Simulation summary

Calculations on rock-salt scandium monosulphide (No. 225) with PET-OMAD-S (machine-learned potential) (remark: without LO-TO splitting) yield a highest-frequency Γ mode without LO–TO splitting of 332 cm⁻¹. With GW (G₀W₀@PBE), we obtain for wurtzite aluminium nitride (No. 186) a calculated band gap Eg of 5.50 eV. When AlN (P63mc) is measured, the band gap is 6.23 eV (wurtzite, direct). With rSCAN, we obtain for cubic Pt (platinum) (No. 225) (pressure: 10 GPa) a density of states within about 0.2 eV of the Fermi energy of 1.684 states/eV per atom and an average band velocity magnitude at EF of 4.396 10⁵ m/s. Calculations on Pb2SSe (P3m1) with DFT (PBEsol) yield a mean atomic volume of 27.5 Å3/atom. Calculations on monoclinic CuCoHf4 (No. 12) (-1.5% strain applied along the [010] axis) with MACE-MPA-0 (machine-learned potential) yield an E_strain of 1.943 meV atom⁻¹ and a σ (uniaxial, tension positive) of -2.272 GPa. With DFT (PBEsol), we obtain for orthorhombic Pt2GeSi (No. 51) ((001) biaxial strain, ε = +1%) a mean atomic volume of 15.2 Å3/atom. Calculations on hexagonal SnO2 (tin(IV) oxide) (No. 180) (pressure: 6 GPa) with SevenNet-0+D3(BJ) (machine-learned potential) yield a mean atomic volume of 18.9 Å3/atom. Experimentally, SnO2 (P42/mnm) at ambient pressure has a volume of 11.92 Å³/atom (diffraction). Calculations on trigonal HfTiCrN3 (No. 156) with DFT (PBE) yield a density of states within about 0.2 eV of the Fermi energy of 0.395 states/eV per atom, a degree of spin polarisation around EF of 3.20 % and a maximum atom-resolved spin moment of 2.170 μ_B. Calculations on SnSi3 (P3m1) (+1.6% biaxial strain in the (0001) plane) with r2SCAN meta-GGA yield a mean atomic volume of 24.2 Å3/atom. Calculations on tetragonal SnSiC2 (No. 115) ((001) biaxial strain, ε = +0.8%) with PBE0 yield a calculated direct band gap of 3.516 eV. With HSE06@PBE, we obtain for a freestanding sheet of NbBiS2Se2 (isotropic in-plane strain of +1.5%) (remark: doubtful) an electron affinity χ of 4.65 eV. With GFN1-xTB (tight binding), we obtain for rhombohedral SnPb4Se4Te (No. 160) ((0001) biaxial strain, ε = -0.75%) a mean atomic volume of 25.8 Å3/atom.